Computed values

LDA run on Na5LuW4O16 (space group No. 12) (remark: without LO-TO splitting) finished: highest zone-center phonon frequency = 988 cm⁻¹ [experimental value: Na5LuW4O16 (I41/a): highest zone-centre phonon = 935 cm⁻¹ (powder, ATR-FTIR)]